Computed values

With r2SCAN+U, we obtain for LiCuFe2F8 in P-1 a formation energy of -2.5 eV per atom.
Calculations on TiMgLa₂O₆ in P2₁/c with r2SCAN yield a formation energy of -3.6 eV per atom.
With PBE, we obtain for FeAsO₄ in P3₁21 a formation energy of -1.2 eV per atom. When FeAsO4 (P21/c) is measured, the formation enthalpy is -1.553 eV/atom (298.15 K, calorimetry).
Calculations on CuBa₃O₂F₄ in P2₁/m with r2SCAN+rVV10 yield a formation energy of -3.2 eV per atom.
With r2SCAN, we obtain for SnLuLi in F4̄3m a formation energy of -0.4 eV per atom.
Calculations on SnNaAs in P6₃mc with PBE yield a formation energy of -0.3 eV per atom.
Calculations on ZnPt₇Si in Amm2 with r2SCAN yield a formation energy of -0.4 eV per atom.
With r2SCAN, we obtain for YGe3 in Cmcm a formation energy of -0.5 eV per atom.
Calculations on LiHfON in I41md with PBE0 yield a formation energy of -2.2 eV per atom.
With r2SCAN, we obtain for Mo₂FeBaO₈ in P3̄m1 a formation energy of -2.3 eV per atom.
With r2SCAN+U, we obtain for VOClF in Ima2 a formation energy of -2.2 eV per atom.
Calculations on OsRuBi₂O₈ in P1̄ with r2SCAN yield a formation energy of -1.2 eV per atom.
Calculations on SeBr₂ in Pbcn with r2SCAN+D4 yield a formation energy of -0.1 eV per atom.
With r2SCAN+rVV10, we obtain for ReI₂Cl₂ in Fdd2 a formation energy of -0.4 eV per atom.
Calculations on AgI in P6₃/mmc with r2SCAN+D4 yield a formation energy of -0.2 eV per atom. When AgI (phase not stated) is measured, the formation enthalpy is -61.84 kJ/mol, or -0.3205 eV/atom (298 K).
Calculations on Co₃S₄ in C2/m with r2SCAN yield a formation energy of -0.5 eV per atom. In experiments on Co3S4 (Fd-3m), the formation enthalpy is -358.99 kJ/mol (298 K).
Calculations on FeGe₂I₆ in C2/m with r2SCAN+rVV10 yield a formation energy of -0.2 eV per atom.
Calculations on InZn₂NaSe₄ in R3̄m with r2SCAN yield a formation energy of -0.9 eV per atom.
Calculations on HgZn4Te5 in I-4 with HSEsol yield a formation energy of -0.5 eV per atom.
With PBEsol, we obtain for Ru₂La in P6₃/mmc a formation energy of -0.1 eV per atom.
With r2SCAN+U, we obtain for Mn₃LiO₂F₃ in C2 a formation energy of -2.5 eV per atom.
Calculations on CsGa3As2S2 in I-4m2 with r2SCAN+rVV10 yield a formation energy of -0.8 eV per atom.
Calculations on ordered LiSr₀.₅Ca₀.₅H₃ in P4/mmm with r2SCAN+rVV10 yield a formation energy of -0.6 eV per atom.
With r2SCAN, we obtain for ScFrS₂ in C2/c a formation energy of -1.8 eV per atom.
With r2SCAN, we obtain for BeCaH₄ in Cmcm a formation energy of -0.4 eV per atom.
Calculations on ordered Rb₁.₅Na₀.₅Se in Ibam with r2SCAN+rVV10 yield a formation energy of -1.2 eV per atom.
Calculations on BaK₄Te₃ in I4/mcm with PBE yield a formation energy of -1.1 eV per atom.
With optB86b-vdW, we obtain for SiF₄ in I4̄3m a formation energy of -3.2 eV per atom.
With r2SCAN, we obtain for Ag₄NaAs₂ in R3̄m a formation energy of -0.1 eV per atom.
Calculations on Nb₉Se in P2₁/m with r2SCAN+rVV10 yield a formation energy of -0.2 eV per atom.
Calculations on Mn₂CsAsS in I4mm with r2SCAN+rVV10 yield a formation energy of -1.0 eV per atom.
With r2SCAN, we obtain for BiLuF₆ in P6̄ a formation energy of -3.5 eV per atom.